CaHg2Bi2 [P-3m1] was studied in DFT-PBEsol, where its heat of formation equals -0.3 eV atom⁻¹. Within PET-MAD-S 1.6 (machine-learned potential), Ga3PAs2 [P3m1] (on the lattice of In3PAs2) is found to have a bulk modulus B_0 of 25 GPa. Within DFT-PBEsol, Ga6AlSb7 [Imm2] is found to have a cell volume per atom of 29 Å³/atom. SnTi3O8 [P-4] was studied in DFT-PBEsol, where its crystallographic density D_x equals 2.244 g/cm³, its average nearest-neighbor distance ⟨d_NN⟩ equals 1.815 Å, its cell length a equals 5.840 Å, its lattice parameter c equals 8.468 Å and its ⟨d⟩ from the O site to its 2 NNs equals 1.838 Å. La6ZnPbC2 [P4/mmm] was studied in DFT-PBEsol, where its crystallographic density D_x equals 6.916 g/cm³, its average nearest-neighbor distance ⟨d_NN⟩ equals 2.775 Å, its cell length a equals 5.138 Å, its lattice parameter c equals 10.28 Å and its ⟨d⟩ from the Pb site to its 12 NNs equals 3.667 Å. Within DFT-PBEsol, Ti3C2Si [P63/mmc] is found to have an electronic density of states near the Fermi level (within about 0.4 eV) of 0.303 states/eV per atom. Within DFT-PBE, WSSe [P-6m2] (at 1.5 GPa) is found to have a calculated energy band gap of 0.5 eV. In the lab, WSSe (P3m1) shows an optical gap of 1.84 eV (film, 1 layer, photoluminescence band centre). Within DFT-PBE, Lu3Mn9Ni2 [Immm] is found to have a cell volume per atom of 15 Å³/atom. CaCu2O4 [I41/a] ((001) plane strained biaxially by -3%) was studied in GLLB-SC, where its calculated energy band gap equals 1.5 eV. Within DFT-r2SCAN, Zr3HfO8 [P4/mmm] (at 3 gigapascals) is found to have a cell volume per atom of 11 Å³/atom. Within DFT-PBE, Ga5AlP3As3 [Pm] is found to have a cell volume per atom of 22 Å³/atom. Within rigid-ion Morse (force field), Sr2ZrSnO6 [Pmm2] (remark: doubtful; without LO-TO splitting) is found to have a maximum zone-center phonon frequency (no LO-TO splitting) of 918 1/cm.